Calculated properties

With r2SCAN, we obtain for a (011̄2)-oriented CaRhF₆ surface (space group R3̄) a valence band maximum below the vacuum level of 7.8 eV.
Calculations on Co₃MnF₁₂ (space group C2/c) with r²SCAN+U yield a net magnetization of 0.0 μB per atom.
Calculations on Li₂V₃AlC₂₈S₈ (space group R3̄) with r2SCAN (remark: the magnetic order is undecided) yield a net magnetization of 0.1 μB per atom.
Calculations on Zr₉C (space group R3m) with r2SCAN yield a formation energy per atom of -0.2 eV atom⁻¹.
With r²SCAN+rVV10, we obtain for NiHfS₃ (space group R3c) a largest site-resolved magnetic moment of 1.33 μ_B, a magnetisation μ0M of 0.00 T and an energetic preference for ferromagnetism over the lowest-lying alternative ordering of -92 meV per magnetic atom.
With HSE06, we obtain for Na₉Li₄Fe₃Zr₃Ti₅O₂₇ (space group P1) a theoretical electronic band gap of 3.2 eV.
With HSE06 without dispersion (on r²SCAN+D4's structures), we obtain for 2H-WS₂ (space group P6₃/mmc) (scheme: MBD-FI, parts: layers) an exfoliation energy (HSE06, no vdW correction) of -2.8 meV/Å².
With r2SCAN, we obtain for monoclinic ScOF (space group P21/c) a net magnetization of 0.0 μB per atom.
In the lab, NaGaH4 (Cmcm) shows a volume of 13.32 Å³/atom (diffraction). Calculations on NaGaH₄ (space group Cmcm) with r2SCAN yield a mean atomic volume of 13 A^3/atom.
In the lab, GaN (phase not stated) shows a band gap of 3.5 eV (direct, at low temperature). With r2SCAN, we obtain for rock-salt GaN (space group Fm-3m) a theoretical electronic band gap of 1.2 eV.
With r²SCAN+U, we obtain for Mn₂MoO₆ (space group C2/c) a formation energy per atom of -1.9 eV atom⁻¹.
Calculations on Sr₃MoTe₅ (space group P6̄2m) with r2SCAN yield a formation energy per atom of -1.3 eV atom⁻¹.
Calculations on PtHfTeSe₆ (space group P2₁/m) with r²SCAN+rVV10 yield a theoretical Eg^dir of 0.52 eV.
With r²SCAN+rVV10, we obtain for La₂ZnNiS₅ (space group Pnma) a theoretical electronic band gap of 1.3 eV.
With r²SCAN+rVV10, we obtain for MoMn₃As₃ (space group P2/m) a largest site-resolved magnetic moment of 3.85 μ_B, a magnetisation μ0M of 0.71 T, a magnitude of the spin polarization at the Fermi level of 15 % and an energetic preference for ferromagnetism over the lowest-lying alternative ordering of -35 meV per magnetic atom.
Calculations on PrCu₃ScTc₃O₁₂ (space group P2/c) with r²SCAN+U+rVV10 (remark: 4f moments left out) yield a net magnetization of 0.0 μB per atom.
With r²SCAN+rVV10, we obtain for Pt3RhO5 (space group P42/m) a volumetric mass density of 11.51 g cm⁻³, a formation energy with respect to competing phases of 65 meV per atom, a cohesive energy of 4.89 eV atom⁻¹ and a DOS at the Fermi level of 0.27 per eV per atom.
With r²SCAN+U+rVV10, we obtain for CoMoF₆ (space group R3̄) a formation energy per atom of -2.6 eV atom⁻¹.
With r²SCAN+rVV10, we obtain for VMoO5 (space group Pmn21) a volumetric mass density of 4.20 g cm⁻³, a formation energy with respect to competing phases of 34 meV per atom and a cohesive energy of 5.91 eV atom⁻¹.
Calculations on Ta3Te5 (space group C2/m) with r²SCAN+rVV10 yield a volumetric mass density of 9.20 g cm⁻³, a formation energy with respect to competing phases of 32 meV per atom, a cohesive energy of 5.08 eV atom⁻¹ and a DOS at the Fermi level of 0.41 per eV per atom.
With r²SCAN+DMFT at 600 K with a fixed double counting, we obtain for ScZr₂NbFe₈ (space group R3m) a magnetic-ion contribution to the states at the poorer edge of the DMFT gap (0 if there is no gap or a wide band sets it) of 0.00 %.
With r²SCAN+rVV10, we obtain for CoTiW₂S₆ (space group Cmcm) a largest site-resolved magnetic moment of 2.20 μ_B, a magnetisation μ0M of 0.00 T, a magnitude of the spin polarization at the Fermi level of 0.00 % and an energetic preference for ferromagnetism over the lowest-lying alternative ordering of -12.6 meV per magnetic atom.
Calculations on SrMoC (space group P3̄m1) with r2SCAN yield a formation energy per atom of 0.4 eV atom⁻¹.
Calculations on ZnNiSb₂O₅ (space group P1) with r²SCAN+U+rVV10 yield a formation energy with respect to competing phases of 61 meV per atom.